Calculated properties

Q: What does LDA give for Cs2KMoBr6 [Fm-3m]?
A: The volume is 32.3 Å³ per atom.

Q: What does SevenNet-0 (machine-learned potential) give for ScPtIn2 [I4/mmm] (remark: doubtful: it relaxed to a cell whose proportions differ from the given one's by over 8%)?
A: The volume is 21.3 Å³ per atom.

Task: estimate the PBEsol result for KHg2AlS4 [I222].
Answer: volume 25.3 Å³ per atom

Task: estimate the MACE-MPA-0 (machine-learned potential) result for Ga2AlAsTeS2 [Cm].
Answer: volume 24.9 Å³ per atom

Task: estimate the PBEsol result for Nb3Mo3PbSi [R3].
Answer: volume 16.5 Å³ per atom

Q: What does r2SCAN give for Zr3RuZn2 [P-3m1]?
A: The volume is 18.0 Å³ per atom.

Task: estimate the PBEsol result for CdHgO2 [R-3m].
Answer: volume 16.5 Å³ per atom
Experimentally, CdHgO2 (C2/m) has a volume of 15.04 Å³/atom (diffraction).

Q: What does PBEsol give for CaRh2Al2 [P4/mbm]?
A: The volume is 15.9 Å³ per atom.

Task: estimate the PBEsol result for Ag7AuGe2Sb [Cm].
Answer: volume 17.6 Å³ per atom

Task: estimate the MACE-MPA-0 (machine-learned potential) result for Ga2Al3Sb5 [Cm].
Answer: volume 29.9 Å³ per atom

Task: estimate the r2SCAN result for Zr5Ru4Ni [P4/mmm].
Answer: volume 17.1 Å³ per atom

Q: What does r2SCAN give for Ca3STe2 [P-3m1]?
A: The volume is 29.2 Å³ per atom.